Within GGA-PBEsol, Zr2CdN (zirconium cadmium nitride) (Cmcm) is found to have a D(E) averaged from about 0.2 eV below to about 0.2 eV above E_F of 0.535 states/eV per atom, a Voigt–Reuss–Hill shear modulus of 76.10 GPa, a Young's modulus (Voigt–Reuss–Hill average) of 192.7 GPa, a Poisson's ratio from the Hill-averaged bulk and shear moduli of 0.266, a polycrystalline longitudinal sound velocity of 5.546 km/s and a shear sound speed (polycrystalline) of 3.132 km/s.
WCu intermetallic (P6_3/mmc) (constrained to the NbCu lattice) was studied in r²SCAN, where its D(E) averaged from about 0.2 eV below to about 0.2 eV above E_F equals 1.262 states/eV per atom, its average electron speed at the Fermi level equals 2.579 10⁵ m/s, its polarization-averaged intraband plasma energy equals 4.383 eV, its unscreened plasma energy in the basal plane equals 4.324 eV, its Drude plasma energy ħω_p along the c axis equals 4.498 eV and its orientation-averaged ρλ product equals 8.441 10⁻¹⁶ Ω m².
Within GGA-PBEsol, InGaB2As3Sb (Cm) is found to have a D(E) averaged from about 0.2 eV below to about 0.2 eV above E_F of 0.083 states/eV per atom.
Within r²SCAN+SOC, TaWC (tantalum tungsten carbide) (Cm) is found to have a D(E) averaged from about 0.2 eV below to about 0.2 eV above E_F of 0.344 states/eV per atom.
Y3PdAg2 intermetallic (P4/mmm) was studied in r²SCAN-L, where its D(E) averaged from about 0.2 eV below to about 0.2 eV above E_F equals 0.725 states/eV per atom.
Within DFT-LDA, Hf2ZrNi intermetallic (P4/mmm) is found to have a D(E) averaged from about 0.2 eV below to about 0.2 eV above E_F of 0.732 states/eV per atom and an average electron speed at the Fermi level of 3.604 10⁵ m/s.
Within HSE, RuPtGa2 intermetallic (P4/mmm) is found to have a D(E) averaged from about 0.2 eV below to about 0.2 eV above E_F of 0.161 states/eV per atom, an average electron speed at the Fermi level of 8.341 10⁵ m/s, a Voigt–Reuss–Hill shear modulus of 80.00 GPa, a Young's modulus (Voigt–Reuss–Hill average) of 213.7 GPa, a single-crystal elastic constant C11 of 323.5 GPa and a single-crystal elastic constant C12 of 162.8 GPa.
white tin (Sn) (uniaxial [110] strain of -1.5%) was studied in GGA-PBEsol, where its D(E) averaged from about 0.2 eV below to about 0.2 eV above E_F equals 0.464 states/eV per atom, its average electron speed at the Fermi level equals 12.86 10⁵ m/s, its polarization-averaged intraband plasma energy equals 9.085 eV, its orientation-averaged ρλ product equals 8.363 10⁻¹⁶ Ω m², its energy difference ΔE with respect to the unstrained lattice equals 1.059 meV per atom and its σ_uniaxial (tensile > 0) equals -0.984 GPa.
Within HSE12s, LaPtGe3 (I4mm) (+3% uniaxial strain along [001], other dimensions held) is found to have a D(E) averaged from about 0.2 eV below to about 0.2 eV above E_F of 0.191 states/eV per atom, an energy difference ΔE with respect to the unstrained lattice of 8.855 meV per atom and a σ_uniaxial (tensile > 0) of 4.542 GPa.
Within DFT-LDA, LaPd2Au4 intermetallic (I4/mmm) is found to have a D(E) averaged from about 0.2 eV below to about 0.2 eV above E_F of 0.401 states/eV per atom.
Within vdW-DF3-opt1, V2Se (P4/nmm) (on the lattice of V2Te) is found to have a D(E) averaged from about 0.2 eV below to about 0.2 eV above E_F of 0.863 states/eV per atom.
Within TM, TiPtAl2 intermetallic (P4/mmm) is found to have a D(E) averaged from about 0.2 eV below to about 0.2 eV above E_F of 0.357 states/eV per atom and an average electron speed at the Fermi level of 3.792 10⁵ m/s.
Measurements on CuMnAs (tetragonal Cu2Sb type, P4/nmm) find an ordered moment of 3.6 μB (film, for Mn, 300 K, neutron diffraction). CuMnAs (P4/nmm) (-2% biaxial strain in the (001) plane) was studied in PBEsol+SOC (remark: not the ground state), where its D(E) averaged from about 0.2 eV below to about 0.2 eV above E_F equals 0.637 states/eV per atom, its highest spin moment of any atom equals 2.577 Bohr magnetons and its highest atom-resolved orbital moment m_L in absolute value equals 0.013 Bohr magnetons.
MgLaPdSi2 (magnesium lanthanum palladium silicide) (I-4m2) was studied in r²SCAN, where its D(E) averaged from about 0.2 eV below to about 0.2 eV above E_F equals 0.250 states/eV per atom, its polarization-averaged intraband plasma energy equals 3.929 eV, its unscreened plasma energy in the basal plane equals 4.105 eV, its Drude plasma energy ħω_p along the c axis equals 3.551 eV, its orientation-averaged ρλ product equals 22.02 10⁻¹⁶ Ω m² and its basal-plane ρλ equals 21.31 10⁻¹⁶ Ω m².
Si3C (P-4m2) was studied in DFT-LDA, where its D(E) averaged from about 0.2 eV below to about 0.2 eV above E_F equals 0.138 states/eV per atom.
Within HSE, InPd intermetallic (P6_3/mmc) (constrained to the InCu lattice) is found to have a D(E) averaged from about 0.2 eV below to about 0.2 eV above E_F of 0.279 states/eV per atom and an average electron speed at the Fermi level of 10.92 10⁵ m/s.
Ti2Zn2NiCuAl2 (P-4m2) was studied in r²SCAN, where its D(E) averaged from about 0.2 eV below to about 0.2 eV above E_F equals 0.469 states/eV per atom.
Mo6GaSi (Pm-3) was studied in TPSS, where its D(E) averaged from about 0.2 eV below to about 0.2 eV above E_F equals 0.503 states/eV per atom.
Within GGA-PBEsol, TaMoPtNi intermetallic (Pmmm) is found to have a D(E) averaged from about 0.2 eV below to about 0.2 eV above E_F of 0.756 states/eV per atom, an average electron speed at the Fermi level of 3.813 10⁵ m/s, a Voigt–Reuss–Hill shear modulus of 116.0 GPa, a Young's modulus (Voigt–Reuss–Hill average) of 303.6 GPa, a polarization-averaged intraband plasma energy of 5.349 eV and an orientation-averaged ρλ product of 9.267 10⁻¹⁶ Ω m².
Within HSE, A15 V3Ge (shear strain of +3.6% between the [001] and [110] directions) is found to have a D(E) averaged from about 0.2 eV below to about 0.2 eV above E_F of 0.877 states/eV per atom, an energy difference ΔE with respect to the unstrained lattice of 1.110 meV per atom and a shearing stress (τ) of 1.712 GPa.
When FeAl (Pm-3m) is measured, the ordered moment is 0 μB (for Fe). Within DFT-LDA, FeAl (Imma) is found to have a D(E) averaged from about 0.2 eV below to about 0.2 eV above E_F of 0.706 states/eV per atom, an average electron speed at the Fermi level of 3.253 10⁵ m/s, a degree of spin polarisation around E_F of -50.68 % and a highest spin moment of any atom of 2.109 Bohr magnetons.
ZnAsS (Pmn2_1) was studied in BEEF-vdW (remark: doubtful: it relaxed to a cell whose proportions differ from the given one's by over 8%), where its D(E) averaged from about 0.2 eV below to about 0.2 eV above E_F equals 0.361 states/eV per atom.
ordered Al0.5In0.5Zr2C (P-6m2) (constrained to the MgZr4InC2 lattice) was studied in HSEsol, where its D(E) averaged from about 0.2 eV below to about 0.2 eV above E_F equals 0.223 states/eV per atom.
Nb4Ni (Fmmm) was studied in vdW-DF2, where its D(E) averaged from about 0.2 eV below to about 0.2 eV above E_F equals 1.161 states/eV per atom.